DFT results

PBE run on Cd4SeTe3 (P3m1), +1% biaxial strain in the (0001) plane finished: strain normal to the (0001) plane = -0.759 %
PET-OMAD-S (machine-learned potential) run on Al2InPt (P-3m1) finished: bulk modulus = 78 GPa
LDA run on Sc2In3AlN6 (Pm), +2% uniaxial strain along [100] finished: calculated band gap = 1.56 eV
PBE run on Heusler MnCo2Sb (Fm-3m) (remark: doubtful) finished: density of states within about 0.2 eV of the Fermi level = 0.325 states/eV per atom, spin polarisation near the Fermi level = 42.17 %
rigid-ion Morse (force field) run on O4SiZr (Cmmm) (remark: doubtful: it relaxed to a cell whose proportions differ from the given one's by over 8%; without LO-TO splitting) finished: top optical phonon = 978 cm-1; vs lab value: O4SiZr (zircon, tetragonal, I41/amd): highest zone-centre phonon = 1008 cm⁻¹ (Raman spectroscopy)
PBE run on R8 Sn, 2.5 GPa finished: density of states within about 0.2 eV of the Fermi level = 0.216 states/eV per atom
LDA run on HgGaSSe, sheet, -1% biaxial strain in its plane finished: density of states within about 0.2 eV of the Fermi level = 0.301 states/eV per atom, energy relative to the unstrained cell = 1.711 meV/atom, mean in-plane stress, positive in tension = -1.023 N/m
PW91 run on scheelite-type CrO4Y, +2% biaxial strain parallel to (001), zero out-of-plane strain finished: density of states within about 0.4 eV of the Fermi level = 0.355 states/eV per atom, spin polarisation near the Fermi level = 94.29 %, largest spin moment on one atom = 0.916 μB